## Nb-Mo compound NbMo (Pm-3m, No. 221)
GGA-PBE results
average DOS within approximately ±0.2 eV of the Fermi level: 0.604 states/eV per atom
direction-averaged ωp: 8.207 eV
product of resistivity and electron mean free path, averaged over directions: 6.458 10⁻¹⁶ Ω m²

## diberyllium carbide (Be2C) (Fm-3m, No. 225)
GGA-PBEsol results
unit cell dimension a: 4.310 Å
ρ_calc: 2.492 g/cm³
mean distance to the closest neighbouring atom: 1.866 Å
minimum first-shell coordination distance d_min of C: 1.866 Å
largest C–ligand distance in the first coordination shell: 1.866 Å
measured: a = 4.34 Å (CaF2 type), density = 2.42 g/cm³

## Ru-Mo compound RuMo (P-6m2, No. 187)
r²SCAN results
average DOS within approximately ±0.2 eV of the Fermi level: 0.842 states/eV per atom
mean Fermi speed: 5.280 10⁵ m/s

## Zn2MgS2Se (I-4m2, No. 119)
GGA-PBEsol results
formation energy per atom: -0.95 eV/atom

## Ti-Cd compound Ti2Cd (I4/mmm, No. 139), -0.8% equibiaxial strain in (001)
GGA-PBEsol results
average DOS within approximately ±0.2 eV of the Fermi level: 0.608 states/eV per atom
mean Fermi speed: 2.996 10⁵ m/s
direction-averaged ωp: 3.510 eV
ħω_p,ab: 3.660 eV
Drude plasma energy ħω_p along the c axis: 3.190 eV
product of resistivity and electron mean free path, averaged over directions: 15.85 10⁻¹⁶ Ω m²

## InGa2AlAs4 (indium gallium aluminum arsenide) (I-42m, No. 121)
PET-OMAD-S (machine-learned potential) results
atomic volume: 24.1 Å³ per atom

## TiMoC (titanium molybdenum carbide) (I41md, No. 109)
PET-OMat-S (machine-learned potential) results
lowest Γ-point phonon frequency excluding acoustic modes (imaginary reported as negative): 147.5 cm⁻¹

## Mo2RhAl5 (P4/mmm)
optB86b-vdW results
average DOS within approximately ±0.2 eV of the Fermi level: 0.754 states/eV per atom

## titanium monoaluminide (TiAl) (P4/nmm, No. 129), m/n superlattice, m = 4, n = 4
GGA-PBEsol results
average DOS within approximately ±0.4 eV of the Fermi level: 0.888 states/eV per atom

## AlBAs2 (P-4m2, No. 115), at 4 GPa
HSE06@PBE results
calculated band gap: 1.23 eV

## A15 GaNb3
PET-OMat-S (machine-learned potential) results
atomic volume: 17.5 Å³ per atom
measured: volume = 17.21 Å³/atom (diffraction)

## Ta-W compound TaW2 (I4/mmm, No. 139), using the TaNi2 cell parameters
GGA-PBEsol results
mean distance to the closest neighbouring atom: 2.566 Å
average W-site bond length (10 nearest neighbors): 2.574 Å

## half-Heusler ScPdSb (F-43m)
PET-OMAD-S (machine-learned potential) results
bulk modulus B: 101 GPa

## Sc-Ag-In compound ScAg2In (Fm-3m, No. 225)
GGA-PBEsol results
bulk modulus B: 100 GPa

## zincblende gallium monoarsenide, at 8 GPa
GGA-PBEsol results
unit cell dimension a: 5.488 Å
ρ_calc: 5.812 g/cm³
mean distance to the closest neighbouring atom: 2.377 Å
minimum first-shell coordination distance d_min of As: 2.377 Å
largest As–ligand distance in the first coordination shell: 2.377 Å
volumetric strain: -8.844 %
measured: GaAs (cubic, F-43m) at ambient pressure: density = 5.318 g/cm³ (300 K); GaAs (zincblende, F-43m) at ambient pressure: a = 5.653 Å (table headed low temperature)

## HfNiGe (hafnium nickel germanide) (F-43m, No. 216), -3.6% equibiaxial strain in (001)
r²SCAN results
conduction-band effective mass: 0.71 m_0

## InBPSb (R3m, No. 160), -1.5% equibiaxial strain in (0001)
HSE06@PBE results
calculated band gap: 0.84 eV

## ordered Ge0.75Si0.25 (P-4m2, No. 115), -1.5% equibiaxial strain in (001)
GGA-PBEsol results
G_Hill: 54.21 GPa
modulus of elasticity (Hill average): 133.1 GPa
elastic stiffness constant C11: 166.0 GPa
elastic stiffness constant C12: 26.54 GPa
elastic stiffness constant C13: 52.33 GPa

## CaF2-type cobalt disilicide, -2% axial strain in the [001] direction
r²SCAN results
average DOS within approximately ±0.2 eV of the Fermi level: 0.320 states/eV per atom
mean Fermi speed: 7.838 10⁵ m/s
direction-averaged ωp: 6.572 eV
ħω_p,ab: 6.634 eV
Drude plasma energy ħω_p along the c axis: 6.446 eV
product of resistivity and electron mean free path, averaged over directions: 9.285 10⁻¹⁶ Ω m²
measured: unstrained CoSi2 (Fm-3m): plasma energy = 5.8 eV (optical)

## cubic zinc telluride, at 4 GPa
GGA-PBEsol results
G_Hill: 24.20 GPa
modulus of elasticity (Hill average): 64.99 GPa
elastic stiffness constant C11: 89.08 GPa
elastic stiffness constant C12: 58.91 GPa
elastic stiffness constant C44: 33.22 GPa
measured: ZnTe (F-43m) at ambient pressure: shear modulus = 23.4 GPa, Young's modulus = 61.1 GPa, C12 = 40.7 GPa (300 K); ZnTe (cubic, F-43m) at ambient pressure: C11 = 71.3 GPa, C44 = 30.8 GPa

## hcp elemental cadmium
PBEsol+SOC results
calculated band gap: 0.00 eV
measured: band gap = 0 eV (a metal, no gap)

## ZnSiN2 (R-3m), -3% uniaxial strain along [1-100]
GGA-PBEsol results
atomic volume: 8.4 Å³ per atom

## B2 cobalt monoaluminide, at 9 GPa
LDA results
average DOS within approximately ±0.2 eV of the Fermi level: 0.355 states/eV per atom
mean Fermi speed: 3.236 10⁵ m/s

## L12 PdCu3 (Pm-3m), -0.8% biaxial strain in the (001) plane
CHGNet 0.3.0 (machine-learned potential) results
lowest Γ-point phonon frequency excluding acoustic modes (imaginary reported as negative): 97.59 cm⁻¹